{"formula": "Ge2As2S5", "sg": "P-3m1", "xc": "r²SCAN+rVV10", "density [g/cm3]": 4.220, "mean NN distance [Å]": 2.574, "length of lattice vector a [Å]": 3.684, "lattice parameter c [Å]": 15.24, "⟨d_NN⟩ (As site, 6-fold coordination) [Å]": 2.607}
{"formula": "Be2CdZnSe4", "sg": "R3m", "xc": "r2SCAN", "density [g/cm3]": 4.994, "mean NN distance [Å]": 2.314, "length of lattice vector a [Å]": 3.890, "lattice parameter c [Å]": 38.96, "⟨d_NN⟩ (Be site, 4-fold coordination) [Å]": 2.311}
{"formula": "SnB2O3H2", "sg": "P31m", "xc": "r²SCAN+rVV10", "density [g/cm3]": 4.079, "mean NN distance [Å]": 1.447, "length of lattice vector a [Å]": 4.455, "lattice parameter c [Å]": 4.508, "average distance from the H site to its first coordination shell [Å]": 1.236}
{"formula": "YScCS", "sg": "P-6m2", "xc": "PBEsol", "density [g/cm3]": 4.419, "mean NN distance [Å]": 2.480, "length of lattice vector a [Å]": 3.544, "lattice parameter c [Å]": 12.30, "⟨d_NN⟩ (S site, 6-fold coordination) [Å]": 2.725}
{"formula": "Mo2ZrCN2", "sg": "P3m1", "xc": "r2SCAN", "density [g/cm3]": 8.211, "mean NN distance [Å]": 2.171, "length of lattice vector a [Å]": 3.111, "lattice parameter c [Å]": 7.798, "⟨d_NN⟩ (Mo site, 6-fold coordination) [Å]": 2.195}
{"formula": "Mg3Hg3Se4Te2", "sg": "P3m1", "xc": "r2SCAN", "density [g/cm3]": 5.753, "mean NN distance [Å]": 2.663, "length of lattice vector a [Å]": 4.397, "lattice parameter c [Å]": 21.47, "⟨d_NN⟩ (Hg site, 4-fold coordination) [Å]": 2.732}
{"formula": "Sr2Au3Ga", "sg": "Pmm2", "xc": "PBEsol", "density [g/cm3]": 9.420, "mean NN distance [Å]": 2.815, "length of lattice vector a [Å]": 4.041, "unit cell dimension b [Å]": 4.572, "lattice parameter c [Å]": 7.974, "⟨d_NN⟩ (Sr site, 12-fold coordination) [Å]": 3.335}
{"formula": "TiAgAl3", "sg": "P3m1", "xc": "r2SCAN", "density [g/cm3]": 4.357, "mean NN distance [Å]": 2.631, "length of lattice vector a [Å]": 4.339, "lattice parameter c [Å]": 5.533, "⟨d_NN⟩ (Ag site, 11-fold coordination) [Å]": 2.782}
{"formula": "LiLaRhSb", "sg": "F-43m", "xc": "r2SCAN", "density [g/cm3]": 7.683, "mean NN distance [Å]": 2.963, "length of lattice vector a [Å]": 6.842, "⟨d_NN⟩ (La site, 8-fold coordination) [Å]": 2.963}
{"formula": "TaRuRhNi", "sg": "Pmmm", "xc": "r2SCAN", "density [g/cm3]": 13.45, "mean NN distance [Å]": 2.648, "length of lattice vector a [Å]": 3.670, "unit cell dimension b [Å]": 3.819, "lattice parameter c [Å]": 3.908, "⟨d_NN⟩ (Rh site, 12-fold coordination) [Å]": 2.687}
{"formula": "Y2NO", "sg": "R-3m", "xc": "r2SCAN", "density [g/cm3]": 6.077, "mean NN distance [Å]": 2.407, "length of lattice vector a [Å]": 3.422, "lattice parameter c [Å]": 16.80, "⟨d_NN⟩ (Y site, 6-fold coordination) [Å]": 2.422}
{"formula": "Fe3GaN", "sg": "Pm-3m", "experimental value": "a = 3.797 Å (powder, X-ray diffraction)", "xc": "r2SCAN", "density [g/cm3]": 8.270, "mean NN distance [Å]": 2.001, "length of lattice vector a [Å]": 3.695, "⟨d_NN⟩ (Fe site, 2-fold coordination) [Å]": 1.848}